| Crystal | Space group | System | Method | Remark | Result | expt. |
|---|---|---|---|---|---|---|
| NbSe2 | P63/mmc | sheet, 2 layers | PBE+D3(BJ) | doubtful | work function Φ 5.54 eV | - |
| (11-20)-oriented GaAlN₂ surface | P3m1 | 4.8 Å thick | PBE | - | CBM depth below vacuum 3.91 eV | - |
| NaTiWO4 | - | neutral Na vacancy in a sheet, 28-atom cell | r2SCAN | doubtful: the average over energy may be far from the value at the Fermi level itself, and can even change the other way | degree of spin polarisation around EF 41.18 % | - |
| AlIn₃O₆ | R3 | - | LDA | - | electron effective mass m* 0.22 mₑ | - |
| Ba2SrHf3O9 | P2/m | - | PBEsol | - | unit cell dimension a 5.842 Å; b-axis length 4.129 Å; lattice constant c 9.230 Å | - |
| Heusler Ni2MnSn | Fm-3m | - | SevenNet-0 (machine-learned potential) | - | cell volume per atom 13.8 A^3/atom | volume = 13.91 Å³/atom (diffraction) |
| hcp Pb | P63/mmc | (0001) surface, 8.8 Å film | PBE | - | work function Φ 4.04 eV | Pb (Fm-3m): work function = 4.01 eV (photoelectric) |
| Zn₅S₃Te₂ | C2 | neutral Zn-site vacancy (site 3 of 3), cell size N_atoms = 40 | PBEsol | - | average outward displacement of the defect's nearest neighbors -0.259 Å; maximum change in position of a host atom 0.570 Å | - |
| (110)-oriented boron nitride surface | F-43m | 14.0 Å thick | PBEsol | - | CBM depth below vacuum 4.31 eV | BN (cubic, F-43m): electron affinity = -0.3 eV |
| PtNiGeSi | P4mm | - | PBEsol | - | B0 173 GPa | - |
| InGaSSe | R3m | free-standing 2D crystal, 1-layer-thick film | PBE+D3(BJ) | - | E_form -0.52 eV/atom | - |
| wurtzite AlN | P63mc | (11-20) surface, 7.8 Å film | PBE | - | CBM depth below vacuum 2.96 eV | AlN (wurtzite, P63mc): electron affinity = 1.9 eV (298 K) |